Simulation summary

## Ag2ZnO2 in P41212
r2SCAN results
volume per atom: 14.1 Å^3/atom

## ZrSnS3 in Pnma
r2SCAN results
volume per atom: 25.0 Å^3/atom
lab value: volume = 23.63 Å³/atom (295 K, diffraction)

## Sr6Ni2ReO12 in P1
r2SCAN+U results
calculated minimum direct band gap: 0.85 eV

## CsLuSe2 in P-6m2
r2SCAN+rVV10 results
formation energy from the elements: -1.94 eV per atom

## KTiF5 in Imma
r2SCAN results
volume per atom: 15.5 Å^3/atom

## KCu4S4 in Imm2
r2SCAN results
mass density: 4.25 g/cc
energy above the lowest-energy combination of other phases: 65 meV per atom
cohesive energy per atom: 3.59 eV per atom
N(E_F): 0.74 per eV per atom

## RbPb3O6 in Cm, spin polarization neglected
r2SCAN results
mass density: 6.37 g/cc
cohesive energy per atom: 3.70 eV per atom
N(E_F): 0.12 per eV per atom

## Li2VF4 in Imma
r2SCAN+U results
net magnetization: 0.00 Bohr magnetons per atom

## SrAg4In4 in P4/nbm
r2SCAN results
formation energy from the elements: -0.21 eV per atom

## LiPtAl2 in Fm-3m
r2SCAN results
modulus of rigidity (G): 69 GPa
elastic modulus: 177 GPa

## Nb(BF4)F4 in Imm2
r2SCAN results
formation energy from the elements: -3.17 eV per atom

## LiCrS in F-43m
r2SCAN results
formation energy from the elements: -0.76 eV per atom